Within PET-MAD-S 1.6 (machine-learned potential), PbPdCo2O4 (P2/m) is found to have an incompressibility of 182 GPa.
Within DFT-PBE, TiZrC2 (P4/mmm) (on the lattice of TiTaC2) is found to have an incompressibility of 321 GPa.
Within DFT (LDA), wurtzite InP is found to have an incompressibility of 72 GPa. Experiment gives InP (F-43m) a bulk modulus of 71 GPa (from measured elastic constants).
CuFe₇C₂ (P4/mmm, tetragonal) was studied in PET-OMat-S (machine-learned potential), where its incompressibility equals 195 GPa.
Within SevenNet-l3i5 (machine-learned potential), HgPbO₃ (R32, rhombohedral) is found to have an incompressibility of 106 GPa.
NaLiZrMoO₆ (R3, rhombohedral) was studied in PET-MAD-S 1.6+D3(BJ) (machine-learned potential), where its incompressibility equals 95 GPa.
Within MACE-MPA-0 (machine-learned potential), ordered NbW₀.₅Mo₀.₅ (Pmm2, orthorhombic) is found to have an incompressibility of 259 GPa.
Within DFT-PBE, ZnWO3 (C2/m) is found to have an incompressibility of 156 GPa.
Al₂NP (P3m1, trigonal) was studied in DFT-PBE, where its incompressibility equals 109 GPa.
In₂GaP₃ (P3m1, trigonal) (on the lattice of In2GaAs3) was studied in DFT-r2SCAN, where its incompressibility equals 43 GPa.
B2 CdAg was studied in PET-MAD-S 1.6 (machine-learned potential), where its incompressibility equals 75 GPa.
As (C2/m, monoclinic) was studied in PBE+D3(BJ), where its incompressibility equals 87 GPa. When As (R-3m) is measured, the bulk modulus is 41.2 GPa (single crystal, single-crystal X-ray diffraction in helium at room temperature).
GeSi₂N₄ (Pm, monoclinic) was studied in DFT-PBEsol, where its incompressibility equals 221 GPa.
Ag₃PTe₄ (I4̄2m, tetragonal) was studied in PET-OMat-S (machine-learned potential), where its incompressibility equals 40 GPa.
ordered AlP₀.₅As₀.₅ (Cm, monoclinic) was studied in PET-OMat-S (machine-learned potential), where its incompressibility equals 74 GPa.
ordered In₀.₅Sc₀.₅N (P3m1, trigonal) was studied in DFT-PBEsol, where its incompressibility equals 139 GPa.
SnNF (F-43m) was studied in vdW-DF-C09, where its incompressibility equals 140 GPa.
ordered GaAs₀.₅Sb₀.₅ (R3m, rhombohedral) (on the lattice of In2AsSb) was studied in DFT-PBE, where its incompressibility equals 15 GPa.
Within DFT-PBE, ordered In₀.₄Ga₀.₆Sb (C2, monoclinic) is found to have an incompressibility of 41 GPa.
V2SeTe (C2/m) was studied in MACE-MPA-0 (machine-learned potential), where its incompressibility equals 64 GPa.
Li3Ga (Fm-3m) was studied in PET-OMat-S (machine-learned potential), where its incompressibility equals 27 GPa.
ZrW₃C₂ (P6₃/mmc, hexagonal) was studied in SevenNet-0 (machine-learned potential), where its incompressibility equals 208 GPa.
B₂NP (P3m1, trigonal) was studied in SevenNet-0 (machine-learned potential), where its incompressibility equals 237 GPa.
CdPtH₆ (R3̄, rhombohedral) was studied in DFT-PBE, where its incompressibility equals 28 GPa.
Within AM05, MoN₂ (P6₃/mmc, hexagonal) is found to have an incompressibility of 350 GPa. Experiment gives MoN2 (3-layer polytype, R3m) a bulk modulus of 77 GPa (powder, 300 K, synchrotron XRD in diamond-anvil cell).
Cd₂AsBr (R3m, rhombohedral) was studied in optB88-vdW (remark: doubtful: the cell is unstable against strain in DFT), where its incompressibility equals 33 GPa.
MgHfAgTl (F4̄3m, cubic) was studied in DFT-PBE, where its incompressibility equals 79 GPa.
zinc-blende CuO was studied in SevenNet-0 (machine-learned potential), where its incompressibility equals 128 GPa.
Sn4ZnTe5 (I4/mmm) was studied in PET-OMAD-S (machine-learned potential), where its incompressibility equals 45 GPa.
Mn₂Fe₃Pt₃ (Pmm2, orthorhombic) was studied in PET-OMat-S (machine-learned potential), where its incompressibility equals 260 GPa.
Within PET-OMAD-S+D3(BJ) (machine-learned potential), wurtzite CdTe (P63mc) is found to have an incompressibility of 45 GPa. Experimentally, CdTe (4-coordinated) has a bulk modulus of 42 GPa.
Within PET-OMat-S (machine-learned potential), VFe (Pm-3m) (on the lattice of VRu) is found to have an incompressibility of 138 GPa. Measurements on unstrained VFe (Pm-3m) find a bulk modulus of 176 GPa (ultrasonic pulse-echo).